{"formula": "AlK2F6", "sg": "P-3m1", "case": "at a pressure of 15 GPa", "xc": "WC", "density of states N(E) averaged over approximately EF ± 0.2 eV [states/eV per atom]": 1.204}
{"formula": "Na2VS2F", "sg": "C2/m", "case": "at 8 GPa", "xc": "r2SCAN", "net spin moment [Bohr magnetons per atom]": 0.0}
{"formula": "Ge3Si2C", "sg": "Cm", "case": "-2% equibiaxial strain in (001)", "xc": "PBEsol", "theoretical band gap [eV]": 0.0}
{"formula": "Sn2Sr3GeF18", "sg": "R32", "xc": "PBEsol", "volume per atom [Å3/atom]": 16}
{"formula": "ZrTe5", "sg": "Cmcm", "xc": "rVV10", "volume per atom [Å3/atom]": 35}
{"formula": "FeRuNaP2", "sg": "F222", "case": "ordered, space group F222", "xc": "LAK", "theoretical band gap [eV]": 0.0}
{"formula": "ZnLi3Co8Ge4", "sg": "I4/mmm", "xc": "PBEsol", "formation enthalpy [eV atom⁻¹]": -0.1}
{"formula": "Zn3TiZr2", "sg": "P4/mmm", "xc": "PBEsol", "remark": "without LO-TO splitting", "maximum zone-center phonon frequency (no LO-TO splitting) [1/cm]": 234}
{"formula": "NbScO4", "sg": "P-4m2", "xc": "G0W0+BSE", "ground-state direct-exciton binding energy [eV]": 0.426, "first bright exciton energy EX [eV]": 2.959, "refractive index at 589 nm including excitonic effects": 2.684}
{"formula": "C20H19NO4", "sg": "P-1", "case": "ε_biax = -3.6% in the (010) plane, all other strains zero", "xc": "rVV10", "remark": "doubtful", "directionally averaged hole effective mass (harmonic mean) [m_e]": 3.442}
{"formula": "ordered Ge0.5Si0.5O2", "sg": "P-42_1m", "case": "-1.6% equibiaxial strain in (100)", "xc": "HSE06@PBE", "theoretical band gap [eV]": 5.3}
{"formula": "YOF", "sg": "P6_3/mmc", "xc": "PBEsol", "volume per atom [Å3/atom]": 13, "lab value": "YOF (R-3m): volume = 13.10 Å³/atom (diffraction)"}
{"formula": "TiLa2CaP4", "sg": "P2/m", "xc": "r2SCAN", "formation enthalpy [eV atom⁻¹]": -1.4}
{"formula": "PtCu2", "sg": "P-3m1", "xc": "r2SCAN+SOC", "density of states N(E) averaged over approximately EF ± 0.2 eV [states/eV per atom]": 0.337}
{"formula": "ordered W0.75Mo0.25O3", "sg": "Pmm2", "case": "at a pressure of 12 GPa", "xc": "r2SCAN", "unit cell dimension a [Å]": 5.235, "b [Å]": 10.47, "c [Å]": 3.850, "crystal density [g/cm3]": 6.602, "mean nearest-neighbour (NN) spacing [Å]": 1.806, "minimum first-shell distance around W [Å]": 1.755}
{"formula": "ordered Hf0.25Ti0.75Ge", "sg": "Pmmm", "case": "at the lattice parameters of HfTi3Si4", "xc": "r2SCAN", "mean nearest-neighbour (NN) spacing [Å]": 2.641, "mean Ge-site bond distance (CN = 12) [Å]": 2.790}
{"formula": "SnGe4C", "sg": "Cm", "case": "ε_[001] = -1.5%, uniaxial", "xc": "PBEsol", "theoretical band gap [eV]": 0.0}
{"formula": "Zn2MgCaSe4", "sg": "P1", "xc": "MACE-MPA-0 (machine-learned potential)", "transverse sound velocity vt of the polycrystalline aggregate [km/s]": 1.687, "Debye temperature (elastic) [K]": 186.2}
{"formula": "Ni5Co5Fe2", "sg": "C2/m", "xc": "PBEsol", "lowest q = 0 optical phonon frequency ν_opt (minus sign if imaginary) [1/cm]": 158.8}
{"formula": "MoNb2O8", "sg": "Cmm2", "case": "at the lattice parameters of V2MoO8", "xc": "PBEsol", "remark": "doubtful", "directionally averaged hole effective mass (harmonic mean) [m_e]": 2.130}
{"formula": "W2Sr3N6", "sg": "I4/mmm", "xc": "PET-MAD-S 1.6 (machine-learned potential)", "volume per atom [Å3/atom]": 15}
{"formula": "FeCuGe", "sg": "Cmcm", "xc": "r2SCAN", "volume per atom [Å3/atom]": 13}
{"formula": "AlIn3NAs3", "sg": "P3m1", "xc": "LAK", "remark": "doubtful: it includes the strain energy of another functional's geometry", "formation enthalpy [eV atom⁻¹]": -0.2}
{"formula": "ordered In0.8Ga0.2P", "sg": "I-4", "xc": "PBEsol", "remark": "without LO-TO splitting", "maximum zone-center phonon frequency (no LO-TO splitting) [1/cm]": 351}
{"formula": "Al7AsSb6", "sg": "I-4m2", "xc": "r2SCAN", "formation enthalpy [eV atom⁻¹]": -0.3}
{"formula": "Co3FeAl4", "sg": "P4/mmm", "xc": "TASK", "net spin moment [Bohr magnetons per atom]": 0.1}
{"formula": "Mg2Pb5S5Se2", "sg": "R3m", "xc": "HSE06", "theoretical band gap [eV]": 0.6}
{"formula": "Al2InSc3N6", "sg": "Amm2", "case": "ε_[010] = -2.4%, uniaxial", "xc": "PBEsol", "volume per atom [Å3/atom]": 10}
{"formula": "Sn2Cd3Se2Te3", "sg": "C2/m", "case": "-0.75% equibiaxial strain in (001)", "xc": "PBEsol", "theoretical band gap [eV]": 0.0}
{"formula": "BaZrPbO5", "sg": "C2/c", "case": "+1% biaxial strain in the (100) plane, other dimensions held", "xc": "PBEsol", "theoretical minimum direct band gap [eV]": 1.081}
{"formula": "ordered Zr0.5Ti0.5PtPd2", "sg": "P4/mmm", "xc": "SevenNet-0 (machine-learned potential)", "formation enthalpy [eV atom⁻¹]": -0.8}
{"formula": "Cu2USr2S5", "sg": "C2/m", "case": "ε_[001] = +3%, uniaxial", "xc": "HSE06", "highest spin magnetic moment among all atomic sites [Bohr magnetons]": 1.878}